Simulation summary

intermetallic Mg16TiAl12 [I-43m] by r²SCAN (remark: the magnetic order is undecided) => largest atomic moment 0.87 μB, magnetisation 0.02 T, size of the spin polarisation at Fermi level 16 %, lead of parallel spins over the best other order 1 meV per magnetic atom
calcium vanadium oxide (Ca5VO6) [C2/m], temperature: 300 by HSE06 (remark: without scattering by spins) => lattice thermal conductivity in its best direction at 300 K by the Boltzmann equation in HSE06 17.81 W/(m K), mean lattice thermal conductivity with one isotope of each element at 300 K by the Boltzmann equation in HSE06 14.96 W/(m K), lattice thermal conductivity along a at 300 K by the Boltzmann equation in HSE06 13.19 W/(m K), lattice thermal conductivity along b at 300 K by the Boltzmann equation in HSE06 17.81 W/(m K), lattice thermal conductivity along c at 300 K by the Boltzmann equation in HSE06 13.22 W/(m K)
Ca2ZnAsN [Imma] by HSE06 => density 4.22 g/cm³, energy above competing phases 64 meV/atom
Cu3Ga3Te4Se2 [C2] by Boltzmann equation in r2SCAN+rVV10 => ratio of the best direction's lattice thermal conductivity to the worst's at 300 K by the Boltzmann equation in r2SCAN 1.04, lattice thermal conductivity in its worst direction at 300 K by the Boltzmann equation in r2SCAN 7.30 W/(m K), mean width of the phonons, as a share of their frequency, at 300 K by the Boltzmann equation in r2SCAN 1.57 %, mean lattice thermal conductivity at 300 K by the Boltzmann equation in r2SCAN 7.48 W/(m K)
potassium gold antimonide (K3Au3Sb2) [R-3m] by Boltzmann equation in r2SCAN => mean width of the phonons, as a share of their frequency, in r2SCAN at 300 K 23.0 %
praseodymium palladium germanide (Pr3Pd2Ge3) [Cmcm] by r²SCAN => ratio of the second-greatest to the greatest of the three principal plasma energies 0.80, share of sunlight that a flat surface absorbs 51 %, transmittance of daylight through a film 10 nm thick 35 %, plasmonic quality −ε1/ε2 at 633 nm 0.00, reflectance at 633 nm 46 %, contrast of the reflectance between polarisations at 633 nm 13 points
intermetallic SmPd2Pt3 [P6/mmm] by r²SCAN => energy of formation -0.72 eV per atom
rubidium scandium oxide (RbScO2) [R-3m] by r²SCAN => energy of formation -2.94 eV per atom
Ca5Ge3 [I4/mcm] by r2SCAN, intrinsic part, bands filled at 300 K => spin Hall conductivity in r2SCAN with the spin along its own flow 2 ħ/e S/cm, spin Hall conductivity in r2SCAN 18 ħ/e S/cm
orthorhombic distrontium silicide [Pnma] by HSEsol => energy of formation -0.42 eV per atom [observed: formation enthalpy = -119.1 kJ/mol (powder, 298 K, Knudsen effusion mass spectrometry and weight loss)]
thallium titanium fluoride (Tl2TiF6) [P-3m1] by Boltzmann equation in r2SCAN => mean width of the phonons, as a share of their frequency, at 300 K by the Boltzmann equation in r2SCAN 20.40 %
intermetallic LaMg4Zn2 [P42/mnm] by r²SCAN => ratio of the second-greatest to the greatest of the three principal plasma energies 0.88, share of sunlight that a flat surface absorbs 29 %, transmittance of daylight through a film 10 nm thick 25 %, plasmonic quality −ε1/ε2 at 633 nm 0.97, reflectance at 633 nm 75 %, contrast of the reflectance between polarisations at 633 nm 0 points
LiZr3In4 [P4/mmm] by r2SCAN+rVV10 => energy of formation -0.43 eV per atom
double perovskite Ba2CaTeO6 by Meep, on r2SCAN with the gap of HSE06 => efficiency of a flat lens's zone at 532 nm 21 %
gold antimonide (AuSb) [Fm-3m], (210) surface by r²SCAN => work function 4.65 eV
Hf2CoCuGe2 [P21/m], wavelength: 633, thickness: 10 by r2SCAN, from the optical spectrum => plasma energy of the free electrons 1.63 eV